DFT results

| formula | space group | system | method | remark | result | experiment |
|---|---|---|---|---|---|---|
| Ti₃SnO₈ | Cmmm | (100) surface | r²SCAN | - | surface energy per unit area 0.7 J m⁻² | - |
| monoclinic nickel tungstate | - | - | r²SCAN+U | - | incompressibility 175 GPa | bulk modulus 137 GPa (monoclinic wolframite, powder, high-pressure synchrotron XRD) |
| TmPdGa | Pnma | - | r²SCAN | - | incompressibility 110 GPa | - |
| Ce2ZnAs4 | P-4m2 | - | r²SCAN+rVV10 | - | ρ 6.81 g/cm^3; signed distance to the hull of all other phases (positive above) 5 meV per atom; cohesion energy 4.29 eV per atom; DOS(EF) 0.71 per eV per atom | - |
| Ni₃InGa₂ | P6/mmm | - | GGA-PBEsol | - | elastic shear modulus 72 GPa; Young's modulus 183 GPa | - |
| ZrTaSb | Pnma | (101) surface | r²SCAN | - | E_vac − EF 3.7 eV | - |
| wurtzite-stannite Cu₂HgSiS₄ | - | - | r²SCAN's bands fitted to HSE06's (with spin-orbit coupling) | - | HSE06+SOC band gap of the bands used 1.69 eV | - |
| Sr₃TaSb₃O | Pnma | - | AMSET without the carriers' screening of phonons (r²SCAN's bands fitted to HSE06's, with spin-orbit coupling) | - | hole mobility at 600 K (AMSET) 7 cm² V⁻¹ s⁻¹; maximum p-type power factor at 600 K from AMSET 2.9 μW/(cm K²); AMSET thermopower at 600 K for 10¹⁹ cm⁻³ hole doping 378 uV/K; figure of merit zT at 600 K and optimal hole doping, using an assumed value of κl 0.16; AMSET hole mobility along the second-best axis at 600 K 7 cm² V⁻¹ s⁻¹; hole POP scattering rate at 600 K (undoped crystal) 233.6 per ps | - |
| ScV₂O₆ | Cm | temperature: 300 | HSE | without scattering by spins | κph at room temperature along the most thermally conductive direction, from the BTE at the HSE06 level 3.76 W/m·K; mean phonon thermal conductivity κph at room temperature for isotopically pure material (Boltzmann transport, HSE06) 2.75 W/m·K; lattice thermal conductivity along the a axis at room temperature from the Boltzmann transport equation with HSE06 3.75 W/m·K; κph,b (300 K, HSE06 BTE) 2.69 W/m·K; HSE06 lattice thermal conductivity κ_lat in the c direction at room temperature from the phonon Boltzmann equation 2.10 W/m·K | - |
| chalcopyrite lithium indium telluride | - | - | Boltzmann equation in the hybrid HSE06 | - | wave-like tunneling fraction of κL at room temperature from the Boltzmann transport equation with HSE06 1.19 %; κL,max/κL,min at room temperature (HSE06, BTE) 1.41; lowest principal lattice thermal conductivity (LTC) at room temperature from an HSE06 phonon BTE calculation 4.93 W/m·K; HSE06 mean relative line width of the phonon modes at room temperature from the Peierls-Boltzmann equation 1.22 %; average κL at room temperature (HSE06, BTE) 5.60 W/m·K; average lattice thermal conductivity at room temperature for a grain size of 20 nm (HSE06) 1.17 W/m·K | - |
| Sr₂SiS₄ | P2₁/m | - | HSE | - | average volume per atom 25 Å³ per atom | - |
| SrZn2As2 | P-3m1 | - | r²SCAN+rVV10 | - | average volume per atom 22 Å³ per atom | - |
| ScHf₅Si₄ | Amm2 | - | r²SCAN | - | E_f -0.8 eV per atom | - |
| beta-NaFeO2-type lithium thiogallate | - | - | AMSET without the carriers' screening of phonons (r²SCAN's bands fitted to HSE06's, with spin-orbit coupling) | - | hole mobility at 600 K (AMSET) 5 cm² V⁻¹ s⁻¹; maximum p-type power factor at 600 K from AMSET 4.5 μW/(cm K²); AMSET thermopower at 600 K for 10¹⁹ cm⁻³ hole doping 432 uV/K; figure of merit zT at 600 K and optimal hole doping, using an assumed value of κl 0.22; AMSET hole mobility along the second-best axis at 600 K 4 cm² V⁻¹ s⁻¹; hole POP scattering rate at 600 K (undoped crystal) 252.7 per ps | - |
| ordered InSb₀.₅P₀.₅ | P-4m2 | temperature: 300 | r²SCAN+rVV10 | - | largest principal value of the r2SCAN BTE lattice thermal conductivity tensor at room temperature 10.46 W/m·K; isotropic average of the lattice thermal conductivity tensor at room temperature without isotopic disorder (phonon Boltzmann equation, r2SCAN meta-GGA) 9.29 W/m·K; 4ph scattering rate Γ_4ph normalised by the total rate for heat-carrying modes at room temperature (BTE with r2SCAN force constants) 19.6 %; MFP below which phonons contribute 50% of κ_lat at room temperature (r²SCAN, BTE) 138.6 nm; lattice thermal conductivity κa at room temperature from r2SCAN BTE calculations 10.46 W/m·K; BTE-calculated b-direction phonon thermal conductivity κph at room temperature in r2SCAN 10.46 W/m·K | - |
| β-sodium aluminate | - | (110) surface | r²SCAN | - | surface energy per unit area 1.4 J m⁻² | - |
| SiTeS | P2₁/c | - | r²SCAN+D4 | - | incompressibility 13 GPa | - |
| YAl₃O₆ | C2/c | - | r²SCAN | - | high-frequency dielectric constant ε∞ (r2SCAN) 3.26 | - |
| KZn₄SbO₇ | P6₃mc | - | r²SCAN | - | largest principal value of the r2SCAN BTE lattice thermal conductivity tensor at room temperature 4.78 W/m·K | - |
| ordered Mg₀.₂₅Zn₀.₇₅Se | P-43m | - | a calculation of effective masses (r²SCAN on HSE06's structure, without spin-orbit coupling) | - | abs(Ec↑ − Ec↓) 0.00 eV; energy separation to the next conduction band at the CBM 1.43 eV; minimum energy spacing between the highest and second-highest valence bands near the band edge 0.00 eV; mh* along the lightest direction 0.81 m_e; hole effective mass in the heaviest direction 0.81 m_e; depth of the highest opposite-spin valence state below the valence band maximum 0.00 eV | - |
| Y₂Ni₂Se | R-3m | - | r²SCAN, with independent particles | - | imaginary part of the film's refractive index at 365 nm 2.00; film refractive index at 365 nm 2.45 | - |
| Cr4SnSe8 | F-43m | - | r²SCAN | - | average volume per atom 23 Å³ per atom | - |
| MgCdZn2Se4 | I-42m | - | r²SCAN | - | E_f -1.0 eV per atom | - |
| ordered Zr₀.₂₅Ti₀.₇₅N | Cmmm | (201) surface | GGA-PBEsol | - | E_vac − EF 2.7 eV | - |